Calculated properties

PET-OMat-S (machine-learned potential) gives tetragonal Mg2ZnO3 (I4/mmm, no. 139) a volume per atom of 9.8 Å³ per atom.
PBEsol gives orthorhombic BaSi (Cmcm, no. 63) a volume per atom of 30.0 Å³ per atom. When BaSi (Cmcm) is measured, the volume is 30.97 Å³/atom (diffraction).
r2SCAN gives hexagonal NbMo3N4 (P-6m2, no. 187) a volume per atom of 10.2 Å³ per atom.
r2SCAN gives MAX-phase Ti2CGe (ε_[0001] = +1.5%, uniaxial) a volume per atom of 13.4 Å³ per atom.
PBEsol gives AlB2-type ScB2 a volume per atom of 9.9 Å³ per atom. As measured, it has a volume of 10.08 Å³/atom (diffraction).
PBEsol predicts that AlN (ε_[1-100] = -3%, uniaxial) has a volume per atom of 10.3 Å³ per atom. Experimentally, unstrained AlN (P63mc) has a volume of 10.43 Å³/atom (diffraction).
PET-OMAD-S (machine-learned potential) gives hexagonal CsCl (P6_3/mmc, no. 194) a volume per atom of 50.4 Å³ per atom. Experimentally, CsCl (Pm-3m) has a volume of 34.84 Å³/atom (diffraction).
PBEsol predicts that PbH2 (P42/mnm) has a volume per atom of 15.4 Å³ per atom.